According to LDA, Sr2AuSb (P4/mmm) has a V/N of 28.1 Å³/atom.
According to PBEsol, monoclinic Ag₂BeIBr₃ (Cm) has a V/N of 29.5 Å³/atom.
According to r2SCAN, monoclinic Bi₃Al₂Ga₃Sb₂ (C2) (biaxial ε_∥ = +2.4%, (001) plane) has a V/N of 31.8 Å³/atom.
According to r2SCAN+D4, orthorhombic LiHTe (Ama2) has a V/N of 23.0 Å³/atom.
According to r2SCAN, monoclinic Cd₂SrRb₂S₄ (C2/m) (biaxial ε_∥ = +2%, (001) plane) has a V/N of 29.8 Å³/atom.
According to r2SCAN, rhombohedral AlScBi₂O₆ (R3) (biaxial ε_∥ = +1.5%, (0001) plane) has a V/N of 12.7 Å³/atom.
At the PBEsol level, chalcopyrite AgAlSe2 (I-42d) (+1% uniaxial strain along [001]) shows a V/N of 24.1 Å³/atom. As measured, unstrained AgAlSe2 (I-42d) has a volume of 23.83 Å³/atom (diffraction).
At the HSEsol+SOC level, trigonal ZrSc₂Ba₃O₉ (P-3m1) (biaxial ε_∥ = +4.5%, (11-20) plane) shows a V/N of 15.0 Å³/atom.
According to r2SCAN+rVV10, rhombohedral SnAs₂Te₄ (R-3m) has a V/N of 29.2 Å³/atom.
At the rVV10 level, trigonal ordered PtS₁.₅Te₀.₅ (P3m1) (biaxial ε_∥ = +3%, (0001) plane) shows a V/N of 20.9 Å³/atom.
At the OFR2 level, mohite (dicopper tin trisulfide) shows a V/N of 19.7 Å³/atom. In experiments on Cu2SnS3 (Cc), the volume is 20.06 Å³/atom (293 K, diffraction).
At the HSE06+D3 level, HfW2O8 (P-3m1) (+1.6% biaxial strain in the (0001) plane) (remark: doubtful: two programs disagree under rVV10) shows a V/N of 16.6 Å³/atom.